Ti4Pb3SrO12 [Amm2] / r2SCAN / a-axis lattice constant 7.732 Å / unit cell dimension b 7.717 Å / c-axis length 8.635 Å
In2GaTeSe2 [P3m1] / PET-OMat-S+D3(BJ) (machine-learned potential) / stiffness matrix element C44 10.04 GPa / Poisson's ratio (Voigt–Reuss–Hill average) 0.272
AlNiRuMg [F-43m] / r2SCAN / volume 13.2 Å³ per atom
rock-salt baria, Si-on-O substitution, dopant: Si, 12.5% / DD-r²SCANH / calculated widest band gap in the vicinity of the Fermi level 1.155 eV / calculated energy gap between occupied and unoccupied states 0.000 eV / total spin moment per cell 2 μ_B / largest local spin magnetic moment μ_spin 0.519 μ_B [observed: undoped BaO (Fm-3m): band gap 3.95 eV]